compound & symmetry & case & functional & result & expt. \\
\hline
A15 V$_3$Ge & Pm$\bar{3}$n & uniaxial [110] strain of +3%, laterally clamped & PET-MAD-S 1.6 (machine-learned potential) & elastic strain energy 8.821 meV/atom; uniaxial stress (tension positive) 6.938 GPa & - \\
PbInTlCaI$_6$ & R3 & - & HSE06 & computed E$_g$ (direct) 3.317 eV; harmonic mean of the directional hole effective masses 4.097 m_e & - \\
wurtzite-derived Mg$_2$PN$_3$ & - & -2.4% uniaxial strain parallel to [010] & HSE06 & computed E$_g$ (direct) 5.872 eV; elastic strain energy 4.392 meV/atom; uniaxial stress (tension positive) -5.340 GPa & - \\
In$_2$BNAs$_2$ & Imm2 & - & r2SCAN & average volume per atom 20.0 Å³/atom & - \\
calcium selenite (CaSeO$_3$) & P2$_1$/c & under biaxial strain of +1.5% in the (010) plane & HSE06+BSE & binding energy of the lowest zero-momentum exciton 1.243 eV; E$_{opt}$ (first bright exciton) 4.688 eV; index of refraction at 589 nm (excitons included) 1.955 & - \\
Bi2Sb4Se9 & P-1 & - & GW (G₀W₀@r2SCAN) & computed band gap E$_g$ 0.33 eV & - \\
SnCdAg$_2$Te$_4$ & I$\bar{4}$2m & +1% uniaxial strain parallel to [001] & M11 & computed band gap E$_g$ 4.51 eV & - \\
ScYCO & P6$_3$mc & - & r2SCAN & computed E$_g$ (direct) 1.622 eV & - \\
titanium dioxide (TiO$_2$) & P6$_3$/mmc & at a pressure of 6 GPa & LAK & average volume per atom 23.4 Å³/atom & TiO2 (P42/mnm) at ambient pressure: volume = 10.40 Å³/atom (diffraction) \\
PbScIO$_6$ & P312 & - & PBEsol & computed E$_g$ (direct) 1.688 eV & - \\
PdCo$_4$Sc$_5$ & P4/mmm & - & PBEsol & mean density of states in a window of roughly ±0.2 eV centred on E$_F$ 0.542 states/eV per atom & - \\
UNa$_2$F$_6$ & P321 & - & SevenNet-0 (machine-learned potential) & heat of formation -3.25 eV/atom & - \\